Simulation summary

1. Pt3Se (space group Cmcm), external pressure of 4 GPa: DFT (r2SCAN) unit cell dimension a 8.868 angstrom, unit-cell edge length b 5.335 angstrom, c 5.578 angstrom, mass per unit volume 16.72 g/cc, average nearest-neighbour interatomic distance 2.494 angstrom, shortest Se–neighbor distance in the first coordination shell 2.460 angstrom
2. ordered Hf0.75Zr0.25O2 (space group P-42m): SevenNet-0 (machine-learned potential) average volume per atom 11.4 A^3/atom
3. B3Ru2 (space group P63/mmc): WC formation enthalpy -0.35 eV/atom
4. A15 Nb3Al (space group Pm-3n): SG4 formation enthalpy -0.19 eV/atom [experiment: formation enthalpy -77 kJ/mol (powder, 298 K, Knudsen effusion vapour pressure)]
5. As3GaIn4P2 (space group R3m): vdW-DF2 (remark: doubtful: it includes the strain energy of another functional's geometry) formation enthalpy -0.16 eV/atom
6. zinc diphosphide (ZnP2) (space group Pna21): DFT-PBEsol formation enthalpy -0.24 eV/atom [experiment: ZnP2 (phase not stated): formation enthalpy -24.3 kcal/mol, or -0.351 eV/atom (298 K)]
7. Sr2Ga2Se5 (space group Ima2): DFT-PBEsol formation enthalpy -1.14 eV/atom
8. AlO4VZn (space group Imma), NM calculation: BEEF-vdW (remark: doubtful: it includes the strain energy of another functional's geometry) energy relative to the ferromagnetically initialized configuration 649.1 meV per V atom